4H-Ge [P63/mmc] (-1.2% biaxial strain in the (0001) plane) was studied in DFT-PBE, where its calculated band gap equals 0.0 eV.
hcp cobalt (+3.6% biaxial strain in the (0001) plane) was studied in DFT-PBEsol (remark: without LO-TO splitting), where its maximum zone-center phonon frequency (no LO-TO splitting) equals 265 cm^-1.
When ErVO3 (Pnma) is measured, the ordered moment is 8.2 μB (single crystal, for Er, 1.6 K, single-crystal neutron diffraction). Within DFT-PBEsol, ErVO3 [Pm-3m] (remark: doubtful) is found to have a highest spin moment of any atom of 2.380 Bohr magnetons.
Within DFT-PBEsol, Li2TiWO6 [P4/m, #83] is found to have a volume per atom of 11 A^3/atom.
TaWAs2 [Pmm2, #25] (-1.5% uniaxial strain along [001]) was studied in DFT-r2SCAN, where its DOS within ~0.2 eV of EF equals 0.368 states/eV per atom and its average Fermi velocity equals 4.775 10⁵ m/s.
Sc2AlN3 [I4/mmm, #139] (+2.4% biaxial strain in the (110) plane) was studied in PET-OMat-S+D3(BJ) (machine-learned potential), where its strain energy equals 16.02 meV atom⁻¹ and its half-trace of the in-plane stress tensor (compression negative) equals 9.637 GPa.
Within DFT-PBEsol, MnCuF4 [Cmmm, #65] is found to have a calculated band gap of 0.0 eV.
ordered Mg0.5Zn0.5GeO3 [R3, #146] (+2.4% uniaxial strain along [11-20], other dimensions held) was studied in mBJ, where its calculated min. direct gap equals 4.699 eV.
ordered Ga0.5Al0.5As0.875Sb0.125 [Pm, #6] (-3% uniaxial strain along [001], other dimensions held) was studied in HSE06@PBE, where its calculated band gap equals 1.3 eV.
Within PET-OMat-S (machine-learned potential), MnZnS2 [Cm] (+1.5% biaxial strain in the (001) plane, other dimensions held) is found to have a strain energy of 4.207 meV atom⁻¹ and a half-trace of the in-plane stress tensor (compression negative) of 2.054 GPa.
When GaAs (P63mc) is measured, the highest zone-centre phonon is 267 cm⁻¹ (nanostructure, Raman scattering at room temperature). Within revPBE, wurtzite gallium arsenide [P63mc, #186] (-1.5% uniaxial strain along [11-20]) (remark: without LO-TO splitting) is found to have a maximum zone-center phonon frequency (no LO-TO splitting) of 253 cm^-1.
Within DFT-PBE, ordered SrPd2AsSb0.5P0.5 [P4mm, #99] (+1.6% biaxial strain in the (100) plane) is found to have a volume per atom of 21 A^3/atom.